With DFT (PBEsol), we obtain for monoclinic Mg<sub>3</sub>CdZn<sub>2</sub>O<sub>6</sub> (space group Cm) (ε_[010] = +3%, uniaxial) an energy relative to the unstrained cell of 3.555 meV/atom and a uniaxial stress, positive in tension of 3.016 GPa.
With RPBE, we obtain for ferroelectric LiNbO3 (space group R3c) (+0.75% biaxial strain in the (0001) plane) (remark: doubtful) an electron effective mass of 1.22 m_e.
Calculations on monoclinic NiAu<sub>2</sub>AgSn<sub>4</sub> (space group P2/m) with DFT (PBEsol) yield a theoretical band gap of 0.00 eV.
With DFT-LDA, we obtain for rhombohedral CsGeCl<sub>3</sub> (space group R3m) a theoretical smallest direct gap of 1.192 eV.
Calculations on Mg2CdIn2SiO8 (space group Cm) (+0.8% biaxial strain in the (001) plane) with PET-OMAD-S (machine-learned potential) yield an energy relative to the unstrained cell of 0.996 meV/atom and a mean in-plane stress, positive in tension of 1.682 GPa.
Calculations on tetragonal Zr<sub>4</sub>IrCu<sub>3</sub> (space group P4/mmm) with DFT (PBEsol) yield a lattice constant a of 6.470 Å, a lattice constant c of 3.244 Å, a density of 9.146 g/cm³ and a mean distance to the nearest neighbour of 2.803 Å.
Calculations on orthorhombic WMoN<sub>2</sub> (space group Imm2) (ε_[100] = +1%, uniaxial) with DFT (r2SCAN) yield a lattice constant a of 2.880 Å, a lattice constant b of 11.42 Å, a lattice constant c of 4.939 Å, a density of 12.59 g/cm³, a mean distance to the nearest neighbour of 2.166 Å and a shortest distance from Mo to its first shell of neighbours of 2.167 Å.
With DFT (PBEsol), we obtain for cubic SrCaFeBiO<sub>6</sub> (space group F-43m) (remark: not the ground state) a density of 6.189 g/cm³, a mean distance to the nearest neighbour of 2.090 Å, a lattice constant a of 8.064 Å and a mean distance from the Bi site to its 6 nearest neighbours of 2.172 Å.
With DFT-LDA, we obtain for wurtzite CdSe an elastic constant C33 of 92.15 GPa, an elastic constant C44 of 12.87 GPa, a Poisson's ratio (Hill average) of 0.387, a longitudinal speed of sound in a polycrystal of 3.727 km/s, a transverse speed of sound in a polycrystal of 1.598 km/s and an elastic Debye temperature of 178.2 K. In the lab, it shows a C33 of 83.6 GPa (single crystal, 298 K), a C44 of 13.2 GPa (at room temperature, on a single crystal), a Poisson's ratio of 0.37, a longitudinal speed of sound of 3.68 km/s (polycrystal, 295 K, ultrasonic pulse-echo), a transverse speed of sound of 1.54 km/s (single crystal, 300 K, piezoelectrically active shear mode) and a Debye temperature of 181 K.
Calculations on rhombohedral AgAlSSe (space group R3m) with MACE-MPA-0 (machine-learned potential) yield a volume of 24.2 Å³/atom.
With PET-OMat-S (machine-learned potential), we obtain for SiO2 (space group P6422) (+4.5% biaxial strain in the (0001) plane, other dimensions held) an energy relative to the unstrained cell of 48.25 meV/atom and a mean in-plane stress, positive in tension of 11.51 GPa.
Calculations on Bi1 Cs2 I6 Na1 (space group Fm-3m, No. 225) (biaxial ε_∥ = -0.75%, (111) plane) with HSE06@PBE yield a theoretical smallest direct gap of 3.232 eV.
With DFT (PBE), we obtain for tetragonal La<sub>2</sub>YAl<sub>3</sub>O<sub>9</sub> (space group P4/mmm) (+1.5% (001) biaxial strain) a theoretical smallest direct gap of 3.341 eV.
With r²SCAN+D3(BJ), we obtain for K2BaSi4 (space group Ima2) a theoretical band gap of 1.37 eV.
With MACE-MPA-0 (machine-learned potential), we obtain for α-Ga<sub>2</sub>O<sub>3</sub> (+1.6% (0001) biaxial strain) a volume of 10.2 Å³/atom. As measured, unstrained Ga2O3 (C2/m) has a volume of 10.44 Å³/atom (273 K, diffraction).
Calculations on CuAu-ordered InGaSb2 (space group P-4m2) with DFT (PBE) yield a formation energy of -0.13 eV/atom.